Simulation summary

monoclinic GeK2S2Te [C2/m] by r2SCAN+rVV10 -> mean K Bader volume 22.6 Å³, mean Ge Bader volume 15.3 Å³, mean Te Bader volume 50.5 Å³, mean S Bader volume 36.3 Å³
tetragonal AlBa2Ga4Ge3 [P-4m2] by r²SCAN -> ρλ along the worst axis 114 ×10⁻¹⁶ Ω m²
orthorhombic Ca2CdPt2 [Immm] by r²SCAN -> 44 component of the elastic stiffness tensor in Voigt notation 22.8 GPa, 55 component of the elastic stiffness tensor in Voigt notation 31.4 GPa, 66 component of the elastic stiffness tensor in Voigt notation 35.0 GPa
hexagonal AuHoSn [P63mc] by r²SCAN -> optical absorption per unit volume of a small spherical particle in water between 400 and 700 nm 9.9 μm²/μm³, optical absorption per unit volume of a small spherical particle in water between 700 and 1350 nm 2.5 μm²/μm³
monoclinic Ca4Pt2Zn3 [C2/m] by r²SCAN -> imaginary part of the dielectric constant due to interband transitions at 3 eV 4.7, imaginary part of the dielectric constant due to interband transitions at 5 eV 4.6
tetragonal Ag4F6Mg [P4/mnc] by r2SCAN shifted to the HSE06 gap -> theoretical absorption threshold measured from the band-gap energy 1.04 eV, photon energy at which the direct absorption coefficient reaches 10 μm⁻¹ 5.03 eV, absorption coefficient at 589 nm from direct transitions 0.00 per μm, ideal PCE at 0.5 μm absorber thickness (direct transitions only) 1.1 %
tetragonal Ga3Ir4MgY2 [P-4m2] by r²SCAN -> lightness in the CIE L*a*b* color space 78, color coordinate a* 1, colour coordinate b* -1, C*ab 1
orthorhombic Na2O8PTbW [Ibca] by r2SCAN shifted to the HSE06 gap (remark: 4f levels left out) -> photon energy at which the direct absorption coefficient reaches 1 μm⁻¹ 6.51 eV, theoretical absorption threshold measured from the band-gap energy 0.06 eV, photon energy at which the direct absorption coefficient reaches 10 μm⁻¹ 6.75 eV, absorption coefficient at 589 nm from direct transitions 0.00 per μm, ideal PCE at 0.5 μm absorber thickness (direct transitions only) 0.0 %
tetragonal Se4SiTl2Zn [I-42m] by r2SCAN + spin-orbit coupling -> valence-band spin-splitting energy 0.00 meV, SOC-induced conduction-band spin splitting 0.00 meV, spin-splitting strength α in the conduction band 0.07 eV Å
hexagonal Au2CuMg3Y3 [P-62m] by r²SCAN -> average volume per atom 22.2 Å³ per atom
hexagonal PtS2V [P63/mmc] by HSE06 -> theoretical fundamental gap including spin–orbit effects 0.00 eV
C17H17N3O2 [Pc] by r2SCAN+rVV10 shifted to the HSE06 gap -> n (λ = 589 nm, E at 8° to a) 1.78, refractive index along the b axis at 589 nm 1.79, index of refraction at 589 nm almost perpendicular to the ab-plane 2.16
RbH5 [C2/m] by HSE06 -> theoretical band gap 3.27 eV
CrMn4Ru [C2] by r²SCAN -> 3d orbital population per Cr atom (occupied states) 5.0, mean energy of the filled chromium 3d states measured from the Fermi level -2.05 eV, 3d orbital population per Mn atom (occupied states) 5.6, mean energy of the filled manganese 3d states measured from the Fermi level -3.17 eV, 4d orbital population per Ru atom (occupied states) 7.6, mean energy of the filled ruthenium 4d states measured from the Fermi level -2.15 eV
orthorhombic As2FeMg2Rh [Ibam] by r²SCAN -> formation energy per atom -0.48 eV atom⁻¹
rhombohedral Br6KNa2Pu [R3] by HSE06 -> theoretical band gap 3.53 eV
Pb4La3BiO14 [C2] by r²SCAN -> average volume per atom 15.2 Å³ per atom
hexagonal AsBiLa2 [P63/mmc] by r2SCAN+rVV10 -> principal component of the electric field gradient at the lanthanum site -2.59 ×10²¹ V/m², ηQ(La) 0.00, absolute value of eQV_zz/h at the lanthanum nucleus 12.9 MHz, La NQR frequency ν_NQR (highest line) 2.77 MHz, principal component of the electric field gradient at the bismuth site 0.52 ×10²¹ V/m², ηQ(Bi) 0.00
hexagonal As4K6W [P63mc] by r2SCAN+rVV10 -> mean Bader charge on potassium atoms 0.76 e, mean Bader charge on tungsten atoms 0.93 e, mean Bader charge on arsenic atoms -1.37 e
ScIr3B3 [P63/m] by r²SCAN (remark: metallic, and in good metals electrons carry most of the heat) -> Pugh's ratio B/G 2.40, longitudinal elastic wave velocity (vl) 4.73 km/s, transverse elastic wave velocity vt 2.45 km/s, mean sound velocity vm 2.74 km/s, θ_Debye 355 K, minimum lattice thermal conductivity 1.0 W/m-K
tetragonal AlCa2FeO3P [P4/nmm] by r²SCAN -> calcium 3d density of states at the Fermi energy per eV per calcium atom 0.003, iron 3d density of states at the Fermi energy per eV per iron atom 0.088, aluminum 3p density of states at the Fermi energy per eV per aluminum atom 0.00, phosphorus 3p density of states at the Fermi energy per eV per phosphorus atom 0.007, oxygen 2p density of states at the Fermi energy per eV per oxygen atom 0.00
Pu2Ir3Al [R-3m] by r²SCAN -> mean Bader charge on plutonium atoms 1.28 e, mean Bader charge on iridium atoms -1.52 e, mean Bader charge on aluminum atoms 2.00 e
triclinic C26H20N4O18Tb2 [P-1] by r2SCAN+rVV10 (remark: 4f levels left out) -> band gap pressure coefficient -4.0 meV/GPa, theoretical derivative of the band gap with respect to ln V 0.09 eV, theoretical hydrostatic deformation potential of the lowest direct gap (dE/d ln V) 0.11 eV, modulus of hydrostatic compression 21.7 GPa
SrTaGe3 [P63/mmc] by r²SCAN -> ρλ along the worst axis 34.6 ×10⁻¹⁶ Ω m²
AlAm2TaO6 [I4/m] by r²SCAN -> splitting between the top valence band and the next same-spin band 0.00 eV
tetragonal CoHf2Zn [P4/mmm] by r²SCAN -> shear modulus μ 61.4 GPa, tensile modulus 160 GPa, Poisson's ratio σ 0.30, ρ 11.9 g/cm3, modulus of hydrostatic compression 135 GPa, universal anisotropy index A^U 0.49
LaPtAg [Pmma] by r²SCAN -> real part of the dielectric function at 633 nm 2.5, Im(ε) at 633 nm 12
monoclinic CsF2ITl2 [P21/m] by r2SCAN+rVV10 -> average volume per atom 30.2 Å³ per atom
orthorhombic Al5Ir2Y [Immm] by r²SCAN -> optical absorption per unit volume of a small spherical particle in water between 400 and 700 nm 18 μm²/μm³, optical absorption per unit volume of a small spherical particle in water between 700 and 1350 nm 5.1 μm²/μm³
Ta2Nb5Ni6 [R-3m] by r²SCAN -> D(EF) with spin-orbit interaction 1.02 per eV per atom, cohesive energy with SOC 5.93 eV atom⁻¹
tetragonal Ba2S6Th [P42/nmc] by HSE06 -> theoretical Eg^dir 2.34 eV, theoretical fundamental gap including spin–orbit effects 2.28 eV, theoretical min. direct gap (incl. SOC) 2.34 eV; vs experimental value: band gap 2.46 eV (optical measurement)
Sc2Pt9Ge [P4/mmm] by r²SCAN -> mean Bader charge on scandium atoms 1.72 e, mean Bader charge on platinum atoms -0.47 e, mean Bader charge on germanium atoms 0.79 e